Computed values

With PBEsol, we obtain for hexagonal LaCl$_3$ [No. 176] an atomic volume of 25.7 Å^3/atom.
Calculations on orthorhombic ZrGeO$_4$ [No. 65] with r2SCAN+D3(BJ) yield an atomic volume of 11.0 Å^3/atom. Measurements on ZrGeO4 (I41/a) find a volume of 10.41 Å³/atom (diffraction).
Calculations on orthorhombic Li$_4$AgCl$_5$ [No. 71] with PET-OMat-S (machine-learned potential) yield an atomic volume of 18.3 Å^3/atom.
Calculations on trigonal TaW$_2$Mo$_3$N$_6$ [No. 156] with PBEsol yield an atomic volume of 11.8 Å^3/atom.
With Stillinger-Weber (force field), we obtain for orthorhombic Hg$_2$Zn$_3$SeTe$_4$ [No. 44] (+3% biaxial strain in the (001) plane) an atomic volume of 30.0 Å^3/atom.
With PBEsol, we obtain for trigonal TiMoAlC [No. 164] (at 6 GPa) an atomic volume of 12.8 Å^3/atom.
Calculations on orthorhombic CrTaSe$_4$ [No. 65] with PBEsol yield an atomic volume of 21.5 Å^3/atom.
Calculations on trigonal Zn$_8$S$_4$Se$_3$Te [No. 156] with r²SCAN yield an atomic volume of 21.8 Å^3/atom.
With LDA, we obtain for hexagonal AlN [No. 194] an atomic volume of 14.8 Å^3/atom. As measured, AlN (P63mc) has a volume of 10.43 Å³/atom (diffraction).
Calculations on orthorhombic Ag$_4$CuAuIn$_2$ [No. 25] with vdW-DF-C09 yield an atomic volume of 17.5 Å^3/atom.
Calculations on rhombohedral LiPrTl$_2$ [No. 166] with MACE-MPA-0 (machine-learned potential) yield an atomic volume of 26.5 Å^3/atom.
Calculations on Mn2GaAl [Pmmm] (spins ferromagnetic) with PBE yield an atomic volume of 13.4 Å^3/atom.
Calculations on GeSi5N8 [R-3m] with PBEsol yield an atomic volume of 8.6 Å^3/atom.
Calculations on cubic CsHgCl$_3$ [No. 221] with PET-OMat-S (machine-learned potential) yield an atomic volume of 31.5 Å^3/atom. In the lab, it shows a volume of 32.20 Å³/atom (diffraction).
With PBEsol, we obtain for tetragonal WMoN [No. 109] (-1% uniaxial strain along [110]) an atomic volume of 11.8 Å^3/atom.
With PET-MAD-S 1.6 (machine-learned potential), we obtain for NbW2Mo2 [Fmmm] an atomic volume of 16.3 Å^3/atom.